Simulation summary

r2SCAN, on the structure from r2SCAN+rVV10, of the electrons alone, at long wavelengths run on Cu2Hg(CN)4 (P1) finished: refractive index n (r2SCAN) = 2.013, birefringence Δn (r2SCAN) = 0.589
DFT (PBE) run on Ta2ReRuSb2 (I-42d) finished: volumetric mass density = 12.21 g/cm3, signed distance to the hull of all other phases (positive above) = 236 meV atom⁻¹, cohesive energy Ec = 6.12 eV atom⁻¹, DOS at the Fermi level = 0.66 per eV per atom
r2SCAN+rVV10 run on Tl2PoSe4 (C2/m) finished: volumetric mass density = 7.44 g/cm3, signed distance to the hull of all other phases (positive above) = 13 meV atom⁻¹, cohesive energy Ec = 2.81 eV atom⁻¹
DFT (r2SCAN) run on PtSn2S6 (P-31m) finished: net spin moment = 0.00 μB per atom
r2SCAN+U run on Na3MnNbO5 (P-1) finished: calculated bandgap energy = 2.59 eV
r2SCAN+D4 run on Li3MoBr6 (R32) finished: net spin moment = 0.00 μB per atom
r2SCAN+U run on Li2Fe2(PO4)(P2O7) (Cm) finished: V/N = 10.9 Å^3/atom
r2SCAN+rVV10 run on LiIrTe2 (P-3m1) finished: V/N = 21.5 Å^3/atom
DFT (r2SCAN) run on WCo2Pd2 (C2/m) finished: V/N = 13.5 Å^3/atom
DFT (r2SCAN) run on ScAuSn (P63mc) finished: volumetric mass density = 9.30 g/cm3, signed distance to the hull of all other phases (positive above) = 95 meV atom⁻¹, cohesive energy Ec = 4.33 eV atom⁻¹, DOS at the Fermi level = 0.15 per eV per atom
DFT (r2SCAN) run on RuOs8Pd (P3m1), spin polarization neglected finished: G-modulus = 209 GPa, Young's modulus (Y) = 530 GPa
DFT (PBE) run on Zr2Fe14Co3 (R-3m) finished: enthalpy of formation = -0.06 eV atom⁻¹
hybrid DFT (HSE06) run on CsNbI3 (P6_3/mmc) finished: net spin moment = 0.00 μB per atom
DFT (r2SCAN) run on LiV3O2N2 (P63/mmc) finished: enthalpy of formation = -1.97 eV atom⁻¹
DFT (r2SCAN) run on MgFe2AsN (Cmcm) finished: net spin moment = 0.00 μB per atom
DFT (r2SCAN) run on titanium(IV) carbide (P6_3/mmc) finished: enthalpy of formation = -0.75 eV atom⁻¹ [expt.: TiC (NaCl type, Fm-3m): formation enthalpy -185 kJ/mol (298 K)]
DFT (r2SCAN) run on MnFeNiAs (Cmcm) finished: enthalpy of formation = -0.23 eV atom⁻¹
r2SCAN+U run on K2Fe2O5 (C2/m) finished: enthalpy of formation = -1.50 eV atom⁻¹
r2SCAN+rVV10 run on EuBiGeO6 (P312) finished: site magnetic moment (max.) = 5.97 μ_B, μ_0M_s = 0.59 T, E(lowest non-FM order) − E(FM) = 1 meV per magnetic atom
r2SCAN+U run on Föppl-structure dilithium peroxide finished: enthalpy of formation = -1.60 eV atom⁻¹ [expt.: formation enthalpy -634.3 kJ/mol (298.15 K)]
DFT (PBE) run on ScIr3B2 (P6/mmm) finished: site magnetic moment (max.) = 0.23 μ_B, μ_0M_s = 0.00 T, absolute spin polarisation at the Fermi level = 0.0 %, E(lowest non-FM order) − E(FM) = -1 meV per magnetic atom
DFT (PBE) run on ZrCo3Be2 (P6/mmm) finished: enthalpy of formation = -0.32 eV atom⁻¹
hybrid DFT (HSE06) run on delafossite copper scandium oxide (R-3m) finished: calculated bandgap energy = 3.59 eV [expt.: optical gap 3.88 eV (3-layer polytype, powder, UV-vis absorption spectra)]
DFT (r2SCAN) run on CuMn2O4 (I41/amd) finished: V/N = 10.2 Å^3/atom [expt.: CuMn2O4 (Fd-3m): volume 10.25 Å³/atom (diffraction)]
r2SCAN+U run on LiCo2F6 (C2/c) finished: net spin moment = 0.11 μB per atom
DFT (PBEsol) run on Rb2KFeF5 (P-421m) finished: V/N = 18.0 Å^3/atom
DFT (r2SCAN) run on Li2Ta2CN2 (R-3m) finished: V/N = 9.8 Å^3/atom
hybrid DFT (HSE06) run on magnesium diiodide (I-42d) finished: calculated Eg^dir = 4.65 eV
DFT (r2SCAN) run on NaAu2In (Fm-3m) finished: V/N = 19.4 Å^3/atom
DFT (PBE) run on CrSi2B2 (Pnnm) finished: G-modulus = 111 GPa, Young's modulus (Y) = 277 GPa
DFT (r2SCAN) run on Rb2Ba3O3F2 (I4/mmm) finished: calculated Eg^dir = 2.85 eV
DFT (r2SCAN) run on Pa3RhPt2P3 (P-6m2) finished: V/N = 18.7 Å^3/atom